Simulation summary

WZrCrN3 (space group P3m1, #156) was studied in r²SCAN+rVV10, where its formation enthalpy equals -0.8 eV atom⁻¹.
WPtCuZn (space group F-43m) was studied in DFT-r2SCAN, where its lowest optical-branch frequency at the BZ center (negative for an imaginary mode) equals 117.7 1/cm.
Ag4Ni (space group I4/m, #87) was studied in DFT-r2SCAN, where its mean atomic volume equals 16 Å^3/atom.
Within LAK, B1 cadmium(II) selenide is found to have a mean atomic volume of 24 Å^3/atom. Experimentally, CdSe (P63mc) has a volume of 28.05 Å³/atom (diffraction).
Within DFT-r2SCAN, Al3Cr8B (space group P422, #89) (constrained to the W8Al3B lattice) is found to have a lowest optical-branch frequency at the BZ center (negative for an imaginary mode) of 76.37 1/cm.
Within DFT-r2SCAN, CuSrLiF6 (space group P312, #149) (+1.5% uniaxial deformation along [1-100]) is found to have a lowest optical-branch frequency at the BZ center (negative for an imaginary mode) of 83.99 1/cm.
Within DFT-PBEsol, Bi2TmO4Br (space group P4/mmm, #123) ((001) biaxial strain, ε∥ = +1.5%, ε⊥ = 0) is found to have a magnetic moment per atom of 0.2 μB per atom.
BaP2B2O7 (space group R-3m, #166) was studied in OFR2, where its calculated smallest direct gap equals 4.516 eV.